First-principles data

With HSE06 hybrid DFT, we obtain for Ta4N3 (I4/mmm) (remark: without LO-TO splitting) a highest-frequency Γ mode without LO–TO splitting of 654 1/cm. Calculations on rock-salt MgSe (-1.5% uniaxial strain along [111]) with r2SCAN meta-GGA (remark: without LO-TO splitting) yield a highest-frequency Γ mode without LO–TO splitting of 188 1/cm. With SevenNet-0 (machine-learned potential), we obtain for TaTiMo2 (C2/m) (remark: without LO-TO splitting) a highest-frequency Γ mode without LO–TO splitting of 202 1/cm. Calculations on Cs2RbRhCl6 (Fm-3m) (+3% shear strain between [110] and [001]) with DFT (PBEsol) (remark: without LO-TO splitting) yield a highest-frequency Γ mode without LO–TO splitting of 330 1/cm. With r2SCAN meta-GGA, we obtain for Ca3Zn3BiSb2H3 (R3) (remark: without LO-TO splitting) a highest-frequency Γ mode without LO–TO splitting of 1381 1/cm. With r2SCAN meta-GGA, we obtain for BaZnO2 (Cmcm) (+2% biaxial strain in the (010) plane) (remark: without LO-TO splitting) a highest-frequency Γ mode without LO–TO splitting of 625 1/cm. Calculations on KCoTe2 (R3m) (on the lattice of KCoSe2) with PET-OMat-S (machine-learned potential) (remark: without LO-TO splitting) yield a highest-frequency Γ mode without LO–TO splitting of 268 1/cm. With DFT (PBEsol), we obtain for Mg2NiAu4 (I4/mmm) (remark: without LO-TO splitting) a highest-frequency Γ mode without LO–TO splitting of 297 1/cm. Calculations on FrCdCl3 (Pm-3m) (+1.5% shear strain between [110] and [001]) with DFT (PBEsol) (remark: without LO-TO splitting) yield a highest-frequency Γ mode without LO–TO splitting of 229 1/cm. Calculations on K3VO4 (I-42m) (+1% biaxial strain in the (001) plane) with r2SCAN meta-GGA (remark: without LO-TO splitting) yield a highest-frequency Γ mode without LO–TO splitting of 828 1/cm. Calculations on In3GaP3As (Pm) with r2SCAN meta-GGA (remark: without LO-TO splitting) yield a highest-frequency Γ mode without LO–TO splitting of 347 1/cm. Calculations on hcp Au (P63/mmc) with DFT-LDA (remark: without LO-TO splitting) yield a highest-frequency Γ mode without LO–TO splitting of 153 1/cm. With DFT (PBEsol), we obtain for Cs4TlI4Cl (I4) (remark: without LO-TO splitting) a highest-frequency Γ mode without LO–TO splitting of 110 1/cm. Calculations on TiFeCoSi (F-43m) with r2SCAN meta-GGA (remark: without LO-TO splitting) yield a highest-frequency Γ mode without LO–TO splitting of 338 1/cm. Calculations on Ga2GeS (I-42d) (at 4 GPa) with PET-OMat-S (machine-learned potential) (remark: without LO-TO splitting) yield a highest-frequency Γ mode without LO–TO splitting of 300 1/cm. When unstrained LiNbO3 (R-3) is measured, the highest zone-centre phonon is 738 cm⁻¹ (powder, Raman scattering). With r2SCAN meta-GGA, we obtain for ferroelectric LiNbO3 (-1.2% uniaxial strain along [0001]) (remark: without LO-TO splitting) a highest-frequency Γ mode without LO–TO splitting of 892 1/cm. Calculations on SnCl2 (C2/m) with rVV10 (remark: without LO-TO splitting) yield a highest-frequency Γ mode without LO–TO splitting of 225 1/cm. With r2SCAN meta-GGA, we obtain for Ga2Al3P4As (Imm2) (remark: without LO-TO splitting) a highest-frequency Γ mode without LO–TO splitting of 467 1/cm. Calculations on ZrNi2B2 (I4/mmm) with DFT (PBEsol) (remark: without LO-TO splitting) yield a highest-frequency Γ mode without LO–TO splitting of 671 1/cm. With SevenNet-l3i5+D3(BJ) (machine-learned potential), we obtain for SO3 (P21/c) (+4.5% shear strain between [001] and [010]) (remark: without LO-TO splitting) a highest-frequency Γ mode without LO–TO splitting of 1431 1/cm. Calculations on ZrTa2C (Cmmm) (+2% biaxial strain in the (001) plane, other dimensions held) with DFT (PBEsol) (remark: without LO-TO splitting) yield a highest-frequency Γ mode without LO–TO splitting of 735 1/cm. With SG4, we obtain for CaMgZn2In (I-4m2) (remark: without LO-TO splitting) a highest-frequency Γ mode without LO–TO splitting of 240 1/cm. With HSE06+D3, we obtain for TeSe2 (C2) (+0.8% uniaxial strain along [010]) (remark: without LO-TO splitting) a highest-frequency Γ mode without LO–TO splitting of 237 1/cm. With DFT (PBEsol), we obtain for Ge3Se4O2 (P1) (-2.4% biaxial strain in the (010) plane) (remark: without LO-TO splitting) a highest-frequency Γ mode without LO–TO splitting of 758 1/cm. Calculations on half-Heusler ZrPdGe with SevenNet-0+D3(BJ) (machine-learned potential) (remark: without LO-TO splitting) yield a highest-frequency Γ mode without LO–TO splitting of 178 1/cm. Calculations on Ta3Mg (P4/mmm) (on the lattice of Ta3In) with GAM (remark: without LO-TO splitting) yield a highest-frequency Γ mode without LO–TO splitting of 310 1/cm. Calculations on Ga2SbN2As (P3m1) with SOGGA (remark: without LO-TO splitting) yield a highest-frequency Γ mode without LO–TO splitting of 572 1/cm. Calculations on CdAg2VS4 (I-4) with PET-OMat-S (machine-learned potential) (remark: without LO-TO splitting) yield a highest-frequency Γ mode without LO–TO splitting of 389 1/cm. With r2SCAN meta-GGA, we obtain for GeCd2Zn3O6 (R3) (remark: without LO-TO splitting) a highest-frequency Γ mode without LO–TO splitting of 609 1/cm. With MACE-MPA-0 (machine-learned potential), we obtain for Ti2PdAg (Fm-3m) (remark: without LO-TO splitting) a highest-frequency Γ mode without LO–TO splitting of 191 1/cm. Calculations on CaIn2SnO6 (R3) with MACE-MPA-0 (machine-learned potential) (remark: without LO-TO splitting) yield a highest-frequency Γ mode without LO–TO splitting of 575 1/cm. With r2SCAN meta-GGA, we obtain for MgInGa4S8 (F-43m) (remark: without LO-TO splitting) a highest-frequency Γ mode without LO–TO splitting of 380 1/cm.